Simulation summary

## L12 TiZn3 (space group Pm-3m)
GGA-PBEsol results
volume: 14.3 Å³ per atom
observed: volume 15.20 Å³/atom (diffraction)

## W2MoSi6 (space group C222), under +2.25% shear between [100] and [001]
PET-OMAD-S (machine-learned potential) results
energy relative to the unstrained cell: 2.590 meV/atom
shear stress: 2.821 GPa

## SnSiGe2 (space group Pm)
GFN1-xTB (tight binding) results
volume: 25.2 Å³ per atom

## Ga3AlO6 (space group R3)
GGA-PBE results
lattice constant a: 5.001 Å
lattice constant c: 13.50 Å
density: 5.659 g/cm³
mean distance to the nearest neighbour: 1.927 Å

## Si2GeO6 (space group C222), -1% isotropic strain within the (001) plane
DFT-LDA results
computed smallest direct gap: 4.641 eV

## Ni (space group I4/mmm)
SevenNet-l3i5 (machine-learned potential) results
volume: 10.9 Å³ per atom
observed: Ni (Fm-3m): volume 10.94 Å³/atom (diffraction)

## Y3TlP4 (space group Pm-3m)
DFT-LDA results
formation energy: -1.15 eV per atom

## Au2ZnSiS4 (space group I-42m)
GGA-PBEsol results
volume: 20.0 Å³ per atom

## TiSi3O8 (space group Immm)
HSE results
computed band gap: 3.62 eV

## CoPd (space group P-6m2)
GGA-PBEsol results
net magnetic moment: 1.08 μB per atom
observed: CoPd (Fm-3m): saturation moment per atom 1.16 μB (extrapolated to 0 K and infinite field, magnetic induction)

## InGa4BN6 (space group P3m1)
GGA-PBEsol results
density: 6.082 g/cm³
mean distance to the nearest neighbour: 1.862 Å
lattice constant a: 3.146 Å
lattice constant c: 15.56 Å
mean distance from the B site to its 4 nearest neighbours: 1.791 Å

## In3Ge2 (space group R-3m)
DFT-LDA results
computed band gap: 0.00 eV